{"compound": "ordered Cd₀.₅Zn₀.₅Se₀.₂₅Te₀.₇₅", "space_group": "No. 156", "system": "point defect Sb_Te (site 2 of 3), site fraction 1/12", "method": "r²SCAN+D3(BJ)-ATM", "remark": "doubtful: the moment doesn't fit the electron count, so bands are partly filled on this k-mesh", "net spin magnetization integrated over the cell [μ_B]": 0.556, "highest spin moment of any atom [μ_B]": 0.136}
{"compound": "Ni₃Pt₄V", "space_group": "No. 139", "system": "point defect Hᵢ⁰, calculated in a cell of 32 atoms", "method": "HSE", "remark": "doubtful", "net spin magnetization integrated over the cell [μ_B]": 19.96}
{"compound": "ZnCu₂GeS₂Te₂", "space_group": "No. 1", "method": "HSE", "calculated band gap [eV]": 1.10}
{"compound": "SnLa₂O", "system": "(001)-oriented film, thickness ≈ 9 Å, indices referred to the ordered cell", "method": "GGA-PBEsol", "DOS near E_F (about ±0.2 eV) [states/eV per atom]": 0.256}
{"compound": "CuPd₇", "space_group": "No. 225", "method": "r²SCAN", "lattice parameter along the a axis [angstrom]": 7.752}
{"compound": "GaNb₆Ti", "space_group": "No. 38", "system": "point defect Mn_Ti, site fraction 1/4", "method": "r²SCAN", "DOS near E_F (about ±0.4 eV) [states/eV per atom]": 0.976}
{"compound": "Ga₆N₂P₃As", "space_group": "No. 156", "system": "point defect Te_As, site fraction 1/4", "method": "r²SCAN+rVV10", "remark": "doubtful", "energy of substitution [eV]": 1.28}
{"compound": "(101)-oriented AuIr₂Si₂ surface", "space_group": "No. 139", "system": "3.5 Å thick film", "method": "r²SCAN", "avg. NN distance r_NN [angstrom]": 2.335, "distance between the top and bottom atomic planes of the slab [angstrom]": 1.888, "shortest interatomic distance d_min [angstrom]": 2.251}
{"compound": "Ga4PAs2Sb", "space_group": "Amm2", "system": "neutral P vacancy, 32-atom cell", "method": "r²SCAN", "average outward breathing displacement of the defect's nearest neighbours [angstrom]": -0.007, "maximum host-atom displacement [angstrom]": 0.452}
{"compound": "Ni₅Pt₃Ge₅Si₃", "space_group": "No. 8", "system": "point defect Ni_Ge⁰ (site 2 of 4), calculated in a cell of 32 atoms", "method": "HSE", "remark": "doubtful: the average over energy may be far from the value at the Fermi level itself, and can even change the other way", "DOS near E_F (about ±0.4 eV) [states/eV per atom]": 0.262}
{"compound": "GaNiFeNb", "space_group": "No. 119", "method": "GGA-PBEsol", "DOS near E_F (about ±0.4 eV) [states/eV per atom]": 0.693}
{"compound": "Al₂Ga₂BP₅", "space_group": "No. 8", "method": "LDA", "median photon energy of the optical transitions [eV]": 4.570, "formation energy referenced to the Cm phases of Ga₂Al₃P₅ and Ga₂B₃P₅ [meV/atom]": 56.34}
{"compound": "L12 TiNi3", "space_group": "Pm-3m", "measured": "TiNi3 (P63/mmc): volume 11.67 Å³/atom (diffraction)", "method": "GGA-PBEsol", "mean atomic volume [A^3/atom]": 11.2}
{"compound": "ordered Sn₀.₁₂₅Ge₀.₂₅Si₀.₆₂₅", "space_group": "No. 6", "system": "point defect C_Ge (next to 3 Si and 1 Sn), site fraction 1/8", "method": "r²SCAN", "lattice parameter along the a axis [angstrom]": 6.823, "b lattice parameter [angstrom]": 3.922, "c lattice constant [angstrom]": 6.820, "mean dopant-site bond length (CN = 4) [angstrom]": 2.072, "lattice volume change on a per-atom basis [%]": -3.947}
{"compound": "MgHg3SeTe3", "space_group": "R3m", "system": "As substituting for Te (next to 1 Hg and 3 Mg), 1 in 12", "method": "GGA-PBEsol", "calculated E_LUMO − E_HOMO [eV]": 0.000}
{"compound": "SrMg2I6", "space_group": "C2/m", "method": "mTASK", "directional harmonic mean hole mass ⟨1/m_h*⟩⁻¹ [m_0]": 1.053}